Calculated properties

crystal, symmetry, method, result, experiment
HgCdO2, C2/m, r2SCANh, theoretical lowest direct bandgap 1.80 eV; theoretical band gap with SOC 1.82 eV; D_calc 8.95 g/cm^3; decomposition energy (negative if stable) -17 meV/atom, -
Sr2MnInO5, Ima2, r2SCAN+U, theoretical lowest direct bandgap 0.97 eV, -
KAlP2S6, Fdd2, hybrid DFT (HSE06), theoretical lowest direct bandgap 3.66 eV, -
Cs2CaScI6, P-6m2, DFT (r2SCAN), theoretical lowest direct bandgap 0.73 eV; theoretical band gap with SOC 0.58 eV, -
KTl2O2F3, R-3m, hybrid DFT (HSE06), theoretical lowest direct bandgap 1.71 eV, -
BaCa(CO3)2, P2_1/m, DFT-PBE, theoretical lowest direct bandgap 4.79 eV, -
Ag2CO3, P2_1/m, hybrid DFT (HSE06), theoretical lowest direct bandgap 2.64 eV, -
CsMgH3, R-3m, hybrid DFT (HSE06), theoretical lowest direct bandgap 4.26 eV, -
Y(OH)2F, Pmmn, hybrid DFT (HSE06), theoretical lowest direct bandgap 6.76 eV, -
HgIBr, P213, hybrid DFT (HSE06), theoretical lowest direct bandgap 3.12 eV, "HgIBr (alloy, Cmc21): band gap = 2.7 eV (approximate absorption edge from UV-vis diffuse reflectance)"
lucabindiite (KAs4O6Cl), -, hybrid DFT (HSE06), theoretical lowest direct bandgap 4.84 eV, -
cubic perovskite BaZrO3, -, hybrid DFT (HSE06), theoretical lowest direct bandgap 4.98 eV; D_calc 6.23 g/cm^3; decomposition energy (negative if stable) -65 meV/atom, "smallest direct gap = 4.89 eV (cubic perovskite, UV-visible transmittance), density = 6.26 g/cm³ (cubic, theoretical (X-ray) density)"
SrInCrO4, Pnma, hybrid DFT (HSE06), theoretical lowest direct bandgap 3.88 eV, -
BaCaSi2O6, C2/c, hybrid DFT (HSE06), theoretical lowest direct bandgap 6.67 eV, -
Cs2MgSnS4, C2, hybrid DFT (HSE06), theoretical lowest direct bandgap 3.72 eV, -
Na2HgSnS4, I-42m, DFT (r2SCAN), theoretical lowest direct bandgap 1.72 eV, -